W2IrRh [P4/mmm]
functional: GGA-PBEsol
volume: 14.6 Å³/atom

YScO3 [R32]
functional: r²SCAN
remark: without LO-TO splitting
highest zone-center phonon: 612 cm-1

K3Ca2F7 [I4/mmm]
functional: PET-MAD-S 1.6 (machine-learned potential)
remark: without LO-TO splitting
highest zone-center phonon: 458 cm-1

PbTa2O6 [P4/mmm], +0.75% uniaxial strain along [001]
functional: HSE06+BSE
refractive index at 589 nm with excitons: 2.502

ordered In0.2Al0.8Sb0.2As0.8 [R3m], biaxially strained by +0.5% in the (11-20) plane
functional: GGA-PBEsol
energy relative to the unstrained cell: 0.506 meV/atom
mean in-plane stress, positive in tension: 0.644 GPa

ringwoodite (Mg2SiO4)
functional: PET-OMat-S (machine-learned potential)
volume: 9.7 Å³/atom
expt.: volume 9.36 Å³/atom (diffraction)

Sc3ZrTi2Co6 [Cmmm]
functional: PET-OMat-S (machine-learned potential)
bulk modulus: 123 GPa

wurtzite BeS, at a pressure of 3 GPa
functional: PET-OMat-S (machine-learned potential)
lowest optical phonon at the zone centre (negative if imaginary): 157.1 cm⁻¹
mean lattice thermal conductivity at 300 K: 159.1 W/(m K)
lattice thermal conductivity across the c axis at 300 K: 164.5 W/(m K)
lattice thermal conductivity along the c axis at 300 K: 148.2 W/(m K)
mean lattice thermal conductivity at 300 K with a single isotope of each element: 172.3 W/(m K)

Fr2NaTlF6 [Fm-3m]
functional: GGA-PBEsol
volume: 18.7 Å³/atom

ordered In0.75Ga0.25Se0.5S0.5 [R3m], uniaxial strain ∥ [11-20]: +3%
functional: r2SCAN+D3(BJ)
mean transverse strain: -0.846 %

BaMgPd2Al2 [P-3m1]
functional: GGA-PBEsol
bulk modulus: 61 GPa

ordered Hf0.5Zr0.5AgCuAl [P-4m2], keeping the HfZrPd2Cu2Al2 lattice
functional: r²SCAN
resistivity at 300 K: 21.0 μΩ cm